Simulation summary

1. chalcopyrite ZnSnAs2 (I-42d): r²SCAN+rVV10 formation energy per atom -0.25 eV per atom; vs experiment: formation enthalpy = -58.6 kJ/mol, or -0.152 eV/atom
2. kotulskite (palladium monotelluride) (P63/mmc, hexagonal): revTPSS computed bandgap energy 0.00 eV; vs experiment: band gap = 0 eV (a metal, no gap)
3. TeS2 (R-3m), interstitial Ni: r²SCAN+rVV10, against HSE06's band edges ionization energy of the deepest defect level, measured from the nearer band edge 0.35 eV
4. (110) Ta5Mo surface (P4/mmm, tetragonal): r²SCAN+rVV10 surface energy γ 2.94 J/m2
5. CdGa4As4S (R3m, rhombohedral): optB86b-vdW ρ 5.10 g/cm^3, energy above the lowest-energy combination of other phases 4 meV atom⁻¹
6. CuCdAlS3 (Cm, monoclinic), Cr replacing Al (CrAl): the study of a defect (r²SCAN, against HSE06's band edges) mid-gap defect formation energy in the most favourable chemical-potential limit 0.69 eV
7. MgRuGe (P4/nmm, tetragonal): r²SCAN+rVV10 ρ 6.42 g/cm^3, energy above the lowest-energy combination of other phases -82 meV atom⁻¹, cohesive energy (E_coh) 4.55 eV per atom, electronic density of states at the Fermi level N(E_F) 0.31 per eV per atom
8. SrAc5Te8 (I-4, tetragonal): r²SCAN+rVV10 atomic volume 35.2 A^3/atom
9. Fe3Ni20B6 (Fm-3m, cubic): r2SCAN ρ 8.37 g/cm^3, energy above the lowest-energy combination of other phases -8 meV atom⁻¹, cohesive energy (E_coh) 5.21 eV per atom, electronic density of states at the Fermi level N(E_F) 0.52 per eV per atom
10. NbSiO4 (Pmmn, orthorhombic): r2SCAN net magnetization 0.00 μB per atom
11. (101) ErZnAsO surface (P4/nmm, tetragonal): r²SCAN+rVV10 surface energy γ 1.19 J/m2
12. SiSe15O32 (Cm, monoclinic): HSE06+D3 atomic volume 14.0 A^3/atom
13. Tl2BaO2 (R-3m, rhombohedral): r²SCAN+U+rVV10 modulus of rigidity (G) 15 GPa, E 40 GPa
14. wurtzite lithium chloride: r²SCAN+rVV10 modulus of rigidity (G) 9 GPa, E 24 GPa; vs experiment: LiCl (NaCl structure, Fm-3m): Young's modulus = 47.97 GPa (polycrystal, 298 K, Voigt-Reuss-Hill average of single-crystal constants, from single-crystal elastic constants); LiCl (rock salt, Fm-3m): shear modulus = 19.26 GPa (295 K, Hill average of single-crystal constants, ultrasonic pulse)
15. HfZr3O (R3): r2SCAN ρ 8.23 g/cm^3, energy above the lowest-energy combination of other phases 2 meV atom⁻¹, cohesive energy (E_coh) 6.47 eV per atom, electronic density of states at the Fermi level N(E_F) 0.30 per eV per atom
16. Y5Al2Bi (I4/mcm, tetragonal): r²SCAN+rVV10 atomic volume 27.3 A^3/atom
17. BiS2 (bismuth disulfide) (C2/m, monoclinic): rev-vdW-DF2 interlayer sliding barrier 4.66 meV/Å²
18. MnGe2I6 (P-31m, trigonal), scheme: MBD-FI, parts: layers: HSE06 without dispersion (on r²SCAN+U+rVV10's structures) exfoliation energy (HSE06, no vdW correction) -1.1 meV/Å²
19. KAuS (Cmcm, orthorhombic): r²SCAN+rVV10 (remark: with most of the surface rearranged) Wulff shape elongation 1.206, particle flatness (Wulff model) 1.14, percentage of total facet area from the dominant form in the equilibrium morphology 23 %, surface energy weighted by Wulff facet area fractions 0.39 J/m2, formation energy of a 5-nanometer particle -0.760 eV per atom, sphericity (Wulff construction) 0.93
20. Sn2O3 (R-3), N on Sn's site: the study of a defect in HSE06 (with r²SCAN+rVV10's lattice and size correction) depth of the defect donor level from the conduction band edge (HSE06 hybrid functional) 2.92 eV
21. X2-yttrium monosilicate (C2/c, monoclinic): r2SCAN atomic volume 13.4 A^3/atom; vs experiment: volume = 13.83 Å³/atom (diffraction)
22. chalcopyrite copper aluminium disulphide: r²SCAN+rVV10 modulus of rigidity (G) 38 GPa, E 100 GPa
23. Bi4GeS7 (P-3m1, trigonal), Ti replacing Ge (TiGe): the study of a defect in HSE06 (with r²SCAN+rVV10's lattice and size correction) HSE06 trap depth of the deepest defect level, relative to the nearest band edge 0.48 eV
24. Sm2Zr2O7 (samarium zirconate) (Fd-3m, cubic): r2SCAN bulk modulus B_0 178 GPa; vs experiment: bulk modulus = 173 GPa (ultrasonic pulse-echo)
25. (11-20) AuGaTe surface (P-3m1, trigonal): r2SCAN (remark: perhaps lowered by a distortion) surface energy γ 0.11 J/m2
26. TiPt2Cu (I4/mmm, tetragonal): r2SCAN bulk modulus B_0 227 GPa
27. Y3Te4 (C2/m, monoclinic): r²SCAN+rVV10 formation energy per atom -1.68 eV per atom
28. Sn2P2S6 (tin hexathiohypodiphosphate) (R-3, rhombohedral), non-spin-polarized: HSE06+D3 atomic volume 22.9 A^3/atom; vs experiment: Sn2P2S6 (P21/c): volume = 22.66 Å³/atom (diffraction)
29. Ba2CrNbO6 (P63/mmc, hexagonal): r2SCAN ρ 6.37 g/cm^3, energy above the lowest-energy combination of other phases -64 meV atom⁻¹, cohesive energy (E_coh) 6.16 eV per atom
30. (11-22) LaHgGa surface (P-6m2, hexagonal): r2SCAN work function 3.16 eV
31. Ca3ScCrO6 (R-3c, rhombohedral): r2SCAN particle flatness (Wulff model) 1, percentage of total facet area from the dominant form in the equilibrium morphology 53 %, surface energy weighted by Wulff facet area fractions 1.279 J/m2
32. Mg2HgSe3 (Cmc21, orthorhombic): r2SCAN ion-clamped dielectric constant (r²SCAN) 5.51